We ran HSE06 on Y4SnWS2 [P2/m] and found that its enthalpy of formation is -0.92 eV per atom. When scandium manganese tin nitride (Sc8Mn3SnN2) [Amm2, #38] is calculated with GGA-PBEsol, the enthalpy of formation is -0.41 eV per atom. When Hf2ScN [R3m] is calculated with r²SCAN, the enthalpy of formation is -0.99 eV per atom. When scandium aluminum gallium oxide (Sc6AlGaO) [P4/nmm, #129] is calculated with r²SCAN, the enthalpy of formation is -1.02 eV per atom. We ran LDA on C6H4F8N2O6 [P-1, #2] (remark: doubtful: it includes the strain energy of another functional's geometry) and found that its enthalpy of formation is -1.00 eV per atom. We ran LAK on lead hafnium oxide (Pb4Hf3O10) [I4/mmm, #139] (remark: doubtful: it includes the strain energy of another functional's geometry) and found that its enthalpy of formation is -2.68 eV per atom. We ran rMS-RPBEl on magnesium tin zinc selenide (MgSnZnSe3) [P3m1, #156] and found that its enthalpy of formation is -0.58 eV per atom. We ran r2SCAN+SOC on lead mercury sulfide (PbHgS2) [P4/mmm, #123] and found that its enthalpy of formation is -0.29 eV per atom. We ran GGA-PBEsol on IrCu5 intermetallic [R32, #155] and found that its enthalpy of formation is 0.09 eV per atom. When Sn3Bi2Se3Te3 [C2/m, #12] is calculated with MACE-MPA-0 (machine-learned potential), the enthalpy of formation is -0.30 eV per atom. In experiments on LaSb (Fm-3m), the formation enthalpy is -261.1 kJ/mol (300 K, direct-reaction isoperibol calorimetry). We ran HSE06 on lanthanum antimonide (LaSb) [P6_3/mmc, #194] (remark: doubtful: it includes the strain energy of another functional's geometry) and found that its enthalpy of formation is -1.36 eV per atom. When MnPd3Zn4 [P4/mmm] is calculated with MACE-MPA-0 (machine-learned potential), the enthalpy of formation is -0.41 eV per atom. When y-Y2Si2O7 is calculated with AM05 (remark: doubtful: it includes the strain energy of another functional's geometry), the enthalpy of formation is -3.21 eV per atom. We ran WC on tin titanium vanadium nitride (SnTiVN4) [Cmc2_1, #36] (remark: doubtful: it includes the strain energy of another functional's geometry) and found that its enthalpy of formation is -0.86 eV per atom. When CdSb2O6 [P-31m, #162] is calculated with GGA-PBEsol, the enthalpy of formation is -1.47 eV per atom. We ran GGA-PBEsol on ScTiMn2 intermetallic [P4/mmm, #123] and found that its enthalpy of formation is -0.07 eV per atom. When Y2ScHf3Ir6 intermetallic [Immm, #71] is calculated with HSE06, the enthalpy of formation is -0.99 eV per atom. We ran r²SCAN on CdZnSe2 [Pna21] and found that its enthalpy of formation is -0.79 eV per atom. We ran HSE06 on lutetium nickel zinc oxide (Lu2NiZnO6) [C2/m, #12] (remark: doubtful: it includes the strain energy of another functional's geometry) and found that its enthalpy of formation is -2.29 eV per atom. When BaAlSiF [P4/nmm, #129] is calculated with PET-MAD-S 1.6 (machine-learned potential), the enthalpy of formation is -1.83 eV per atom. We ran GGA-PBEsol on Sc2Ir3In2 intermetallic [R3m, #160] and found that its enthalpy of formation is -0.59 eV per atom. When TaMoW2Co8 intermetallic [P3m1, #156] is calculated with HSE06, the enthalpy of formation is 0.56 eV per atom. We ran PET-OMAD-S (machine-learned potential) on Ti4C3Sb [R-3m] and found that its enthalpy of formation is -0.87 eV per atom. We ran MACE-MPA-0 (machine-learned potential) on Ba4N2BrI [R-3m] and found that its enthalpy of formation is -1.19 eV per atom.